Simulation summary

* MoCSi [I4mm, #107], -1.6% biaxial strain parallel to (001): PET-OMat-S (machine-learned potential) cell volume per atom 12.0 Å^3/atom
* InBN2 [P3m1, #156]: PW91 cell volume per atom 10.7 Å^3/atom
* EuMnCoAs2 [I-4m2], +1.2% uniaxial strain along [110]: SevenNet-0 (machine-learned potential) cell volume per atom 17.9 Å^3/atom
* AuAg3In2 [P-6m2], at 8 GPa: PET-OMAD-S (machine-learned potential) cell volume per atom 17.3 Å^3/atom
* LiAsCr4O8 [Imm2, #44]: PBEsol cell volume per atom 10.3 Å^3/atom
* rock salt hafnium(III) nitride [Fm-3m, #225]: PBE cell volume per atom 11.7 Å^3/atom; vs experiment: volume = 11.53 Å³/atom (diffraction)
* strontium digallide [P6/mmm, #191]: PBEsol cell volume per atom 25.3 Å^3/atom
* Mn3Pt [Pm-3m, #221]: PBEsol cell volume per atom 11.6 Å^3/atom; vs experiment: volume = 14.08 Å³/atom (diffraction)